1. Nb₂Ta₂AlGa (space group P6̄m2), 1 + 1 superlattice: DFT-HSE06 (remark: doubtful: it includes the strain energy of another functional's geometry) ΔH_f -0.25 eV per atom
2. NbGa (space group I41/amd): DFT-PBEsol density of electronic states g(E) within roughly 0.4 eV on either side of the Fermi level 0.343 states/eV per atom
3. TiSnO₄ (space group Pca2₁), 2 + 2 superlattice: DFT-PBEsol volume 11.0 Å³/atom
4. Cs2HfF4Br2 (space group C2/m): DFT-PBEsol ΔH_f -2.89 eV per atom
5. AlGaN₂ (space group P3m1), 3 + 3 superlattice: DFT-PBEsol K_0 196 GPa
6. Ga₆N₃P₂As (space group Pm): SevenNet-0 (machine-learned potential) shear modulus (VRH average) 25.93 GPa, E_VRH 68.66 GPa, maximum zone-centre vibrational frequency of the computational cell 384.5 cm⁻¹, Poisson's ratio (Voigt–Reuss–Hill average) 0.324, empirical Vickers hardness estimate 3.916 GPa, polycrystalline longitudinal sound velocity 4.502 km/s
7. wurtzite InP (space group P63mc): OFR2 calculated E_g 0.82 eV; vs lab value: InP (P63mc): band gap 1.42 eV (nanostructure, 300 K, photoluminescence)
8. Zr₄FeCo (space group I422): DFT (LDA) density of electronic states g(E) within roughly 0.4 eV on either side of the Fermi level 1.088 states/eV per atom